We ran HISS on cesium iron iodide (CsFeI3) (No. 194) (spin-paired calculation) and found that its theoretical minimum vertical band gap is 3.823 eV. We ran B1WC on Ag2AlFeCl6I2 (P1) (spins alternating (010) planes) and found that its theoretical minimum vertical band gap is 2.389 eV and its max. atomic spin moment m_s is 3.851 μ_B. When ScAl6BSb8 (No. 156) is calculated with HISS+SOC (remark: doubtful: the gap is so narrow that the bands may be crossed or inverted), the theoretical minimum vertical band gap is 0.027 eV. When C18H10Cl2O2Te2 (No. 2) is calculated with HLE17, the theoretical minimum vertical band gap is 1.038 eV. When C5H4N2O2 (No. 11) (P = 2 GPa) is calculated with HSE06+D3(BJ), the theoretical minimum vertical band gap is 4.292 eV. We ran r2SCAN+rVV10 on ordered WTe0.25S1.75 (No. 160) and found that its theoretical minimum vertical band gap is 1.723 eV. When K2TiBr4I2 (No. 12) (P = 3 GPa) is calculated with WC, the theoretical minimum vertical band gap is 1.123 eV. We ran GW (G₀W₀@PBEsol) on Ge2O3H2 (R-3) and found that its theoretical minimum vertical band gap is 7.434 eV and its median energy of optical excitations is 12.97 eV. We ran HSE06 on Ga2Si2O7 (No. 12) (uniaxial strain ε = -2.4% along [001]) and found that its theoretical minimum vertical band gap is 5.668 eV. When BP (boron phosphide) (No. 194) (+1.5% (0001) biaxial strain, out-of-plane dimension fixed) is calculated with HSE06, the theoretical minimum vertical band gap is 1.394 eV and the hole effective mass (harmonic mean over directions) is 0.393 m₀. Experimentally, BP (F-43m) has a smallest direct gap of 4.25 eV (film, photo- and electroreflectance). When CaMgOS (P63mc) is calculated with HSE06, the theoretical minimum vertical band gap is 4.698 eV. We ran rVV10 on C8H12S4 (No. 2) and found that its theoretical minimum vertical band gap is 1.396 eV. We ran HSE06 on RaMgSbH (No. 156) (in the unit cell of RaMgAsH) and found that its theoretical minimum vertical band gap is 2.979 eV and its hole effective mass (harmonic mean over directions) is 0.376 m₀. We ran HISS on rock-salt lead telluride (+3.6% shear deformation between [110] and [001]) and found that its theoretical minimum vertical band gap is 1.228 eV, its strain energy is 2.369 meV/atom and its shear stress τ is 0.615 GPa. Experiment gives unstrained PbTe (rocksalt, Fm-3m) a smallest direct gap of 0.32 eV (300 K, direct). We ran GFN1-xTB (tight binding) on beta-silicon nitride and found that its theoretical minimum vertical band gap is 5.209 eV. Experimentally, Si3N4 (Fd-3m) has a band gap of 5.05 eV. When Ga2Al2PAs3 (No. 156) (uniaxial strain ε = -1% along [0001]) is calculated with PBEsol+D3(BJ), the theoretical minimum vertical band gap is 1.108 eV.